GaAl5N6 (space group R3, rhombohedral), on the lattice of InAl5N6
functional: DFT (PBEsol)
ε(0): 9.5

HfGeN2 (space group C2/m, monoclinic)
functional: MS2
density of electronic states g(E) within roughly 0.2 eV on either side of the Fermi level: 0.111 states/eV per atom

zinc-blende GaN (space group F-43m)
functional: DFT (PBEsol)
polycrystalline Poisson's ratio ν (Hill average): 0.264
Vickers hardness predicted by an empirical model: 15.96 GPa
polycrystalline P-wave velocity: 7.340 km/s
S-wave velocity of the polycrystalline material: 4.159 km/s
Debye temperature from elastic constants: 612.2 K
experiment: Knoop hardness 1830 kgf/mm² (zincblende); GaN (P63mc): Poisson's ratio 0.23 (biaxial strain, survey of literature data, x-ray lattice strain), longitudinal speed of sound 7.8 km/s (from the single-crystal elastic constants), transverse speed of sound 4.44 km/s (from the single-crystal elastic constants), Debye temperature 600 K (298 K)

ordered RuCl2.5Br0.5 (space group Amm2, orthorhombic), -1.5% biaxial strain in the (001) plane
functional: rev-vdW-DF2
mean atomic volume: 22.5 A^3/atom

magnesium chloride, isolated sheet
functional: PET-OMat-S+D3(BJ) (machine-learned potential)
lowest optical-branch frequency at the BZ center (negative for an imaginary mode): 152.4 cm-1

ZnSnO2 (space group Pm, monoclinic)
functional: DFT (PBE)
hole effective mass (harmonic mean over directions): 2.125 mₑ

ordered Sn0.5Ge0.5N (space group R3m, rhombohedral)
functional: PET-OMat-S (machine-learned potential)
remark: without LO-TO splitting
highest phonon wavenumber at q = 0 (without LO–TO splitting): 776 cm-1

hexagonal perovskite cesium magnesium chloride, -2.4% biaxial strain in the (0001) plane
functional: SevenNet-l3i5 (machine-learned potential)
E_strained − E_unstrained: 3.921 meV/atom
half-trace of the in-plane stress tensor (compression negative): -0.933 GPa

NbWMo2S8 (space group Pmm2, orthorhombic), -3% biaxial strain in the (010) plane, other dimensions held
functional: DFT (r2SCAN)
theoretical band gap: 0.00 eV

cubic perovskite BaMoO3 (space group Pm-3m, cubic)
functional: DFT (PBE)
mean atomic volume: 13.4 A^3/atom

PbCuSe2 (space group P4/mmm, tetragonal)
functional: DFT (PBE)
mean atomic volume: 23.8 A^3/atom

HfMoTi2O8 (space group Cmmm, orthorhombic)
functional: LAK
magnetic moment: 0.17 Bohr magnetons per atom

ordered Mg0.25Cd0.75O (space group P3m1, trigonal)
functional: HSE06@PBE
theoretical smallest direct gap: 1.412 eV

CdCl2 (space group R-3m), +4.5% shear strain between [0001] and [1-100]
functional: MACE-MPA-0+D3(BJ) (machine-learned potential)
lowest optical-branch frequency at the BZ center (negative for an imaginary mode): 118.0 cm-1

Sc2InAlN4 (space group Pmmm, orthorhombic)
functional: AM05
me*: 0.27 mₑ

TaW2Mo3 (space group Pm)
functional: DFT (r2SCAN)
theoretical band gap: 0.00 eV

K3Co2Cl7 (space group I4/mmm)
functional: DFT-LDA
remark: doubtful: it includes the strain energy of another functional's geometry
ΔHf: -1.33 eV/atom

K2NaCl3 (space group P-3m1, trigonal)
functional: MACE-MPA-0 (machine-learned potential)
mean atomic volume: 29.4 A^3/atom

hcp rhenium, +1% biaxial strain in the (11-20) plane
functional: PET-OMat-S (machine-learned potential)
mean atomic volume: 15.2 A^3/atom
experiment: unstrained Re (P63/mmc): volume 14.71 Å³/atom (diffraction)

ordered CoGa0.5Al0.5 (space group P4/mmm, tetragonal), +0.8% biaxial strain in the (100) plane
functional: DFT (r2SCAN)
theoretical band gap: 0.00 eV

HfMoP (space group P-62m)
functional: optB88-vdW
remark: doubtful: it includes the strain energy of another functional's geometry
ΔHf: -0.92 eV/atom

aluminum antimonide, on the lattice of GaSb
functional: DFT (r2SCAN)
polycrystalline Poisson's ratio ν (Hill average): 0.275
polycrystalline P-wave velocity: 4.953 km/s
S-wave velocity of the polycrystalline material: 2.760 km/s
Debye temperature from elastic constants: 298.3 K
experiment: unstrained AlSb (F-43m): longitudinal speed of sound 4.85 km/s (298 K), transverse speed of sound 2.84 km/s; unstrained AlSb (zincblende, F-43m): Poisson's ratio 0.33, Debye temperature 295.4 K (from elastic constants, referred to 0 K)

mercury sulfide (space group P63mc, hexagonal), +0.75% biaxial strain in the (0001) plane
functional: PET-MAD-S 1.6 (machine-learned potential)
E_strained − E_unstrained: 0.746 meV/atom
half-trace of the in-plane stress tensor (compression negative): 0.613 GPa

Ga2AlPAs2 (space group I-4m2, tetragonal), +2% biaxial strain in the (001) plane
functional: optB88-vdW
E_strained − E_unstrained: 6.256 meV/atom
half-trace of the in-plane stress tensor (compression negative): 2.110 GPa

NbRh3 (space group Pm-3m, cubic)
functional: vdW-DF-cx
bulk modulus B0: 282 GPa

Cd6S5Se (space group P3m1, trigonal), +1.6% biaxial strain in the (10-10) plane, other dimensions held
functional: MACE-MPA-0 (machine-learned potential)
E_strained − E_unstrained: 4.561 meV/atom
half-trace of the in-plane stress tensor (compression negative): 1.637 GPa

InGaAl2N4 (space group Cm, monoclinic), -2% biaxial strain in the (001) plane
functional: DFT (r2SCAN)
theoretical smallest direct gap: 2.249 eV

Fe13Mn3 (space group P4/mmm, tetragonal), -0.75% biaxial strain in the (001) plane
functional: MACE-MPA-0 (machine-learned potential)
E_strained − E_unstrained: 0.707 meV/atom
half-trace of the in-plane stress tensor (compression negative): -1.300 GPa

ScAgTi2O6 (space group I-42m)
functional: DFT (r2SCAN)
ΔHf: -2.87 eV/atom

HfTi4N5 (space group I4/m), +1% uniaxial strain along [001]
functional: MACE-MPA-0 (machine-learned potential)
mean atomic volume: 10.1 A^3/atom

cesium lead bromide (space group Amm2, orthorhombic)
functional: DFT (PBEsol)
ΔE (vs. Pnma phase): 10.15 meV/atom

copper(II) fluoride, isolated sheet
functional: HSEsol
electron affinity (EA): 5.19 eV